First-principles data

HfPbGe2O8 [C2/m] was studied in DFT-HSE06, where its calculated band gap E$_{g}$ equals 2.68 eV.
Within SCAN+rVV10, VCu$_{2}$Te$_{4}$ [P$\bar{4}$2m] is found to have a calculated band gap E$_{g}$ of 0.00 eV.
TaLi$_{3}$O$_{4}$ [C2/m] (-3% biaxial strain in the (001) plane) was studied in DFT-PBEsol, where its calculated band gap E$_{g}$ equals 2.22 eV. When unstrained TaLi3O4 (alloy, Fm-3m) is measured, the band gap is 4.65 eV.
Within PBEsol+D3, Bi$_{2}$In$_{3}$ [P$\bar{3}$m1] (on the lattice of In3Sb2) is found to have a calculated band gap E$_{g}$ of 0.00 eV.
Within DD-PBE0, Ba$_{2}$AsPS$_{6}$ [R3] (on the lattice of Ca2AsPS6) is found to have a calculated band gap E$_{g}$ of 2.29 eV.
Within DSH, double perovskite LiBa2ReO6 [Fm-3m] is found to have a calculated band gap E$_{g}$ of 3.98 eV.
Ag3AuS2 [R32] was studied in DFT-r2SCAN, where its calculated band gap E$_{g}$ equals 1.40 eV.
Within HLE16, InCuCa$_{2}$S$_{4}$ [I$\bar{4}$2m] is found to have a calculated band gap E$_{g}$ of 2.17 eV.
MnLiO$_{2}$ [P2/c] was studied in DFT-HSE06, where its calculated band gap E$_{g}$ equals 3.52 eV.
Within optB88-vdW, full-Heusler Ru$_{2}$TiGe is found to have a calculated band gap E$_{g}$ of 0.00 eV.
CuC$_{2}$N$_{3}$ [Cmcm] (-2% biaxial strain in the (001) plane) was studied in B3LYP, where its calculated band gap E$_{g}$ equals 4.09 eV.
Al$_{4}$In$_{3}$P$_{4}$As$_{3}$ [R3m] was studied in DFT-PBEsol, where its calculated band gap E$_{g}$ equals 0.82 eV.
Within DFT-HSE06, VSi2 [Fddd] (-0.5% biaxial strain in the (100) plane) is found to have a calculated band gap E$_{g}$ of 0.00 eV. Experimentally, unstrained VSi2 (P6222) has a band gap of 0 eV (a metal, no gap).
RhKCs$_{2}$H$_{6}$ [Fm$\bar{3}$m] was studied in r²SCAN+SOC, where its calculated band gap E$_{g}$ equals 2.84 eV.
Within DFT-PBEsol, Cd2Ag3 [Immm] is found to have a calculated band gap E$_{g}$ of 0.00 eV.
Within MS0, Ir$_{2}$Ru [I4/mmm] is found to have a calculated band gap E$_{g}$ of 0.00 eV.